Computed values

When unstrained NbS (P63/mmc) is measured, the volume is 15.42 Å³/atom (diffraction). Calculations on NiAs-type NbS (uniaxially strained by -2.25% along [11-20]) with HSE06 yield a V/N of 15.1 Å³/atom. Calculations on WGaCl6 (F-43m) with LDA yield a V/N of 24.3 Å³/atom. With GGA-PBEsol, we obtain for Ba3GeAlSn2 (Imm2) a V/N of 33.5 Å³/atom. Calculations on Ga<sub>6</sub>As<sub>3</sub>P<sub>2</sub>Sb (Cm, No. 8) (uniaxially strained by +1% along [001]) with GGA-PBEsol yield a V/N of 23.0 Å³/atom. When ZnP2 (P43212) at ambient pressure is measured, the volume is 19.82 Å³/atom (diffraction). Calculations on ZnP2 (Pna21) (at 10 GPa) with GGA-PBEsol yield a V/N of 17.5 Å³/atom. Calculations on CuNCO (P2<sub>1</sub>/m, No. 11) ((001) plane strained biaxially by +1.5%) with HSE06+D3 yield a V/N of 14.8 Å³/atom. Calculations on BaRhSi (P213) (-1% biaxial strain in the (110) plane) with r²SCAN yield a V/N of 24.2 Å³/atom. With GGA-PBEsol, we obtain for Pb<sub>2</sub>HfTiO<sub>6</sub> (P4/mmm, No. 123) (ordering with P4/mmm symmetry, 67% of pairs unlike) a V/N of 13.0 Å³/atom.